Simulation summary

Compound  Space group  experiment  Functional  Remark  Total magnetic moment per atom [Bohr magnetons per atom]
GaCr₂Se₄  Fd-3m  -  PBE  -  0.90
Sr₂Cu₃O₄Cl₂  I4/mmm  -  r2SCAN  the magnetic order is undecided  0.09
ScTaC₂  R-3m  -  r2SCAN  -  0.00
BeAlReO₆  P2₁  -  r²SCAN+rVV10  -  0.00
Ru₂VSi  Fm-3m  -  PBE  -  0.00
Li₃AsSe₃  R3m  -  HSEsol  -  0.00
Ni₂CoSe₃  P6₃/mmc  -  r2SCAN  -  0.00
VMn₂Sb₃  P6₃/mmc  -  r2SCAN  -  0.79
Cr₃MoO₈  Immm  -  PBE+U  -  0.67
MnCO3  P2/c  -  r²SCAN+U+rVV10  -  0.00
InCrF₅  C2/c  -  r²SCAN+U+rVV10  the magnetic order is undecided  0.57
Li₂HfI₆  P-31m  -  r²SCAN+rVV10  -  0.00
Cs₂AgF₄  Cmce  saturation moment per atom 0.1286 μB (saturation magnetization)  PBE  -  0.14
FeTiF₆  R-3  -  r2SCAN  -  0.50
MnVO3  Cc  -  r²SCAN+rVV10  -  1.20
LiCuGe  Amm2  -  r2SCAN  -  0.00